Calculations on ordered Hf₀.₇₅Zr₀.₂₅O₂ (P-4m2, tetragonal) with revPBE (remark: doubtful) yield a hole mass (harmonic mean over directions) of 1.245 m_e. Calculations on hcp Ru (P63/mmc) (+1% biaxial strain in the (0001) plane) with GGA-PBE yield a volume of 14.0 Å³/atom. Measurements on unstrained Ru (P63/mmc) find a volume of 13.55 Å³/atom (diffraction). Calculations on KFeSe₂ (C2/c, monoclinic) (+3% biaxial strain in the (001) plane, other dimensions held) with GGA-PBE (remark: not the ground state) yield a computed band gap of 0.00 eV. With PET-OMat-S (machine-learned potential), we obtain for Mg₂Ag₃In₃ (P-6m2, hexagonal) (+1.2% biaxial strain in the (0001) plane) a volume of 21.3 Å³/atom. Calculations on OsRhAl2 (Fm-3m) with r²SCAN yield a bulk modulus of 234 GPa. Calculations on ordered Ta₀.₅Nb₀.₅C (P-6, hexagonal) with PET-OMat-S (machine-learned potential) yield a volume of 12.3 Å³/atom. Calculations on GaB3N3P (Pmm2) (at 8 GPa) with rev-vdW-DF2 yield a lattice constant a of 2.788 Å, a lattice constant b of 5.760 Å, a lattice constant c of 5.046 Å, a density of 3.590 g/cm³, a mean distance to the nearest neighbour of 1.541 Å and a shortest distance from P to its first shell of neighbours of 1.773 Å. With PBE+D3(BJ), we obtain for SbSeS (C2/m) a volume of 24.1 Å³/atom. Calculations on NbVMo₂S₈ (P-6m2, hexagonal) with DFT-LDA yield a net moment of 0.02 μB/atom. Calculations on ordered Si₀.₅Sn₀.₅ (P-6m2, hexagonal) with GGA-PBE yield a volume of 27.9 Å³/atom. Calculations on LiPb2O6I (Fm-3m) (+1.5% biaxial strain in the (111) plane) with GGA-PBE yield a volume of 13.4 Å³/atom. Calculations on FeCoNi₂ (Pmmm, orthorhombic) (-1% biaxial strain in the (001) plane) with GGA-PBEsol yield a volume of 10.4 Å³/atom. With MACE-MPA-0 (machine-learned potential), we obtain for MgZn2S3 (P3m1) a volume of 21.2 Å³/atom. With rigid-ion Morse (force field), we obtain for TiO₂ (titanium(IV) oxide) (P6₂22, hexagonal) a volume of 19.2 Å³/atom. Experimentally, TiO2 (P42/mnm) has a volume of 10.41 Å³/atom (diffraction). With GGA-PBE, we obtain for Y2CdZrO6 (P21/c) (+3% uniaxial strain along [100]) an energy relative to the unstrained cell of 1.175 meV/atom and a uniaxial stress, positive in tension of 1.068 GPa. With PBE+D3(BJ), we obtain for InGaAl2O6 (R3) (-2.4% biaxial strain in the (0001) plane) a mean electron mass of 0.32 m_e. Calculations on WMoO₅ (C2/m, monoclinic) (C2/m order with 71% unlike pairs) with GGA-PBEsol yield a density of states within about 0.4 eV of the Fermi level of 0.334 states/eV per atom and an energy relative to the Amm2 order of -0.997 meV/atom. Calculations on LaNbO₄ (lanthanum orthoniobate) (Cmmm, orthorhombic) with SCAN yield a volume of 14.7 Å³/atom. When LaNbO4 (C2/c) is measured, the volume is 13.95 Å³/atom (diffraction). With rSCAN, we obtain for orthorhombic cobalt monophosphide a density of states within about 0.2 eV of the Fermi level of 0.478 states/eV per atom. With PET-OMat-S (machine-learned potential), we obtain for half-Heusler NiCrSb an energy of formation of -0.01 eV/atom. With DFT-LDA, we obtain for beta-quartz germanium(IV) oxide (at 3 GPa) a lattice constant a of 5.252 Å, a lattice constant c of 5.931 Å, a density of 3.678 g/cm³, a mean distance to the nearest neighbour of 1.731 Å, a shortest distance from O to its first shell of neighbours of 1.731 Å and a longest distance from O to its first shell of neighbours of 1.731 Å. In the lab, GeO2 (amorphous) at ambient pressure shows a density of 3.64 g/cm³. With r²SCAN, we obtain for TiTaWVC₂ (Pm, monoclinic) (+2.25% uniaxial strain along [100], other dimensions held) a mean distance to the nearest neighbour of 2.113 Å, a shortest distance from V to its first shell of neighbours of 2.071 Å and a longest distance from V to its first shell of neighbours of 2.125 Å. With GGA-PBEsol, we obtain for GaInAsN (Pmm2, orthorhombic) a density of 6.106 g/cm³, a mean distance to the nearest neighbour of 2.173 Å, a lattice constant a of 3.519 Å, a lattice constant b of 3.862 Å, a lattice constant c of 5.473 Å and a mean distance from the N site to its 4 nearest neighbours of 2.127 Å. With DFT-LDA, we obtain for Sr2PdZnO4 (P4/mmm) an energy of formation of -1.98 eV/atom. With PBE+D3(BJ), we obtain for CaCdI4 (C2/m) a shear modulus (Hill average) of 7.98 GPa and a Young's modulus (Hill average) of 20.44 GPa. Calculations on GaCrP (P-62m, hexagonal) (+0.8% uniaxial strain along [1-100]) with GGA-PBEsol yield a net moment of 0.13 μB/atom. Calculations on a 2D sheet of ZnCl₂ (zinc(II) chloride) (-1% biaxial strain in its plane) with revPBE+D3(BJ) yield an energy relative to the unstrained cell of 1.705 meV/atom and a mean in-plane stress, positive in tension of -0.625 N/m. With r²SCAN, we obtain for TaWCr₂P₄ (Amm2, orthorhombic) (at 6 GPa) a lattice constant a of 3.129 Å, a lattice constant b of 6.232 Å, a lattice constant c of 10.94 Å, a density of 9.227 g/cm³, a mean distance to the nearest neighbour of 2.355 Å and a shortest distance from Cr to its first shell of neighbours of 2.316 Å. Calculations on CdAl₄As₄S (R3m, rhombohedral) with GGA-PBEsol yield a volume of 23.2 Å³/atom. Calculations on CdSnO₃ (cadmium metastannate) (C2/m, monoclinic) (+2.4% uniaxial strain along [010], other dimensions held) with GGA-PBE yield a hole mass (harmonic mean over directions) of 2.572 m_e, an energy relative to the unstrained cell of 4.433 meV/atom and a uniaxial stress, positive in tension of 4.220 GPa. With GGA-PBEsol, we obtain for WMoN₃F₃ (Cm, monoclinic) (-2.4% biaxial strain in the (100) plane) a density of states within about 0.2 eV of the Fermi level of 0.389 states/eV per atom, an energy relative to the unstrained cell of 17.26 meV/atom and a mean in-plane stress, positive in tension of -7.354 GPa. With DFT-LDA, we obtain for ordered Sc₀.₈Al₀.₂N (R-3m, rhombohedral) an energy of formation of -2.14 eV/atom.